Simulation summary

[GW (G0W0@PBE)] GaAl2PAs2 in P3m1, no. 156, under 6 GPa: theoretical bandgap energy = 1.74 eV
[r²SCAN] SnGePb3 in Cm, no. 8: calculated density = 7.371 g/cm³, average nearest-neighbor distance = 2.822 angstrom, a-axis length = 8.104 angstrom, b-axis length = 4.669 angstrom, c = 19.54 angstrom, lattice parameter β (conventional cell) = 97.74 degrees
[GGA-PBE] LaPdIn2 in Cmmm, no. 65 (remark: doubtful: it includes the strain energy of another functional's geometry): formation energy = -0.61 eV/atom
[GGA-PBEsol] Fe2Co3Ni3 in Pmc21, +3.6% shear strain between [001] and [010]: total magnetic moment per atom = 1.46 μ_B/atom
[SevenNet-0 (machine-learned potential)] paraelectric LiNbO3 in R-3c, no. 167, biaxial ε_∥ = -3%, (0001) plane: mean atomic volume = 10.8 Å^3/atom [observed: unstrained LiNbO3 (R-3c): volume 10.29 Å³/atom (diffraction)]
[LAK] BaPb2Bi2 in P-3m1, no. 164 (remark: doubtful: it relaxed to a cell whose proportions differ from the given one's by over 8%): average electron effective mass = 0.27 m0
[GGA-PBEsol] bcc Co: total magnetic moment per atom = 1.70 μ_B/atom [observed: saturation moment per atom 1.41 μB (bcc)]
[GGA-PBEsol] ZnHgTe2 in P4/mmm, no. 123: D(E) averaged from about 0.2 eV below to about 0.2 eV above E_F = 0.445 states/eV per atom, average electron speed at the Fermi level = 7.845 10⁵ m/s
[PBE0@PBE] Ag3Cl2Br in I4/mmm: theoretical bandgap energy = 2.63 eV
[HSE] Al2AsP in P-4m2, -0.5% uniaxial strain along [110]: theoretical minimum direct band gap = 2.233 eV
[r²SCAN] Mg2SeTe in R3m, no. 160: average electron effective mass = 0.22 m0
[PET-OMAD-S (machine-learned potential)] Ge5HfN8 in Pm, no. 6: formation energy = -0.38 eV/atom
[PBE+D3(BJ)] InSbSTe2 in R3m, no. 160: mean atomic volume = 27.9 Å^3/atom
[PET-MAD-S 1.6 (machine-learned potential)] GaB3N2P2 in Amm2, no. 38: B_0 = 170 GPa
[GGA-PBE] A-type Lu2O3 in P-3m1, no. 164, uniaxial strain ε = +1.6% along [0001]: theoretical bandgap energy = 4.02 eV [observed: unstrained Lu2O3 (Ia-3): band gap 5.5 eV]
[PET-MAD-S 1.6+D3(BJ) (machine-learned potential)] BaS in F-43m, no. 216: formation energy = -2.20 eV/atom [observed: BaS (Fm-3m): formation enthalpy -460 kJ/mol (298 K)]
[CHGNet 0.3.0 (machine-learned potential)] Sr2Pb2ZrSnTi2O12 in I4mm, -1% biaxial strain in the (110) plane: ΔE vs. the undeformed cell = 1.814 meV per atom, average in-plane stress (tensile positive) = -2.188 GPa
[PET-OMat-S (machine-learned potential)] MoCoCuAl6 in I4mm: B_0 = 101 GPa
[MACE-MPA-0 (machine-learned potential)] IrAg2CuAl2 in P-4m2 (remark: without LO-TO splitting): top zone-centre optical mode = 290 cm^-1
[vdW-DF2] In2ScAlN4 in Cm, no. 8: average electron effective mass = 0.20 m0
[r²SCAN] ZrTiN2 in P4/mmm: θ_D^el = 771.9 K
[PBE+D3(BJ)] Cu2CdSnO4 in C2/m, -2% biaxial strain in the (001) plane: theoretical bandgap energy = 0.00 eV
[GW (G0W0@PBE)] galena (PbS) in Fm-3m, no. 225, (001)-plane biaxial strain: +1.5%, cell clamped out of plane: theoretical bandgap energy = 0.90 eV [observed: unstrained PbS (Fm-3m): band gap 0.41 eV (powder, diffuse reflectance)]
[HSE06@PBE] Ga4Cl7 in R-3m, no. 166: theoretical bandgap energy = 3.98 eV